r2SCAN+U run on tetragonal ZnNiGeO4 [#91] finished: hole mass (in the ab plane) = 7.0 m_e, hole mass (along c) = 2.8 m_e
r²SCAN run on ScCo6Zn6 [Immm] finished: mean Bader basin volume (Sc) = 11.2 Å³, mean Bader basin volume (Co) = 12.9 Å³, mean Bader basin volume (Zn) = 13.7 Å³
r2SCAN+rVV10 run on monoclinic LiCeCl5 [#15] finished: volume = 29 Å³/atom
r²SCAN run on tetragonal BaNiGa6 [#123] finished: computed band gap = 0.0 eV
r²SCAN run on CsAg2I3 [Pnma] finished: r2SCAN gap without the coupling = 2.81 eV
r2SCAN+rVV10 run on K2PdCl4 [P4/mmm] finished: volume = 28 Å³/atom [expt.: volume 28.77 Å³/atom (diffraction)]
r²SCAN run on hexagonal Zr6CoPd2 [#189] finished: colour CIELAB (L*) = 82, colour CIELAB (a*) = -1, colour CIELAB (b*) = 5, colour CIELAB (C*) = 6
r²SCAN run on Nb5Cu4Ge4 [I4/m] finished: nearest neighbours (Cu–Ge) = 2.38 Å, nearest neighbours (Nb–Ge) = 2.64 Å
r2SCAN+rVV10 run on orthorhombic RbMgPO4·6H2O [#31] finished: volume = 9 Å³/atom [expt.: volume 9.68 Å³/atom (293 K, diffraction)]
r²SCAN run on orthorhombic SrAg3Al [#63] finished: permittivity at 633 nm (ε1) = -13, permittivity at 633 nm (ε2) = 14
r²SCAN run on tetragonal Ti2Co2Ag [#127] finished: resistivity times mean free path along worst axis = 21.3 ×10⁻¹⁶ Ω m²
r²SCAN run on CdSO3 [R-3] finished: field gradient Vzz (Cd) = -6.01 ×10²¹ V/m², field gradient's asymmetry (Cd) = 0.58, field gradient Vzz (S) = -21.4 ×10²¹ V/m², field gradient's asymmetry (S) = 0.02, quadrupole coupling size (S) = 36.0 MHz, highest NQR line (S) = 18.0 MHz
r2SCAN + spin-orbit coupling run on orthorhombic BaP10 [#36] finished: valence spin splitting = 2 meV, conduction spin splitting = 3 meV
r2SCAN+rVV10 run on tetragonal Cs2InSn2Br7 [#139] finished: distance to the next valence band = 0.27 eV
r2SCAN+rVV10 run on cubic Cs2PtI6 [#225] finished: mean Bader basin volume (Cs) = 37.9 Å³, mean Bader basin volume (Pt) = 18.5 Å³, mean Bader basin volume (I) = 44.8 Å³
r2SCAN+rVV10 run on monoclinic K2Tl2Te2Se [#12] finished: interband ε2 (3 eV) = 5.0, interband ε2 (5 eV) = 7.6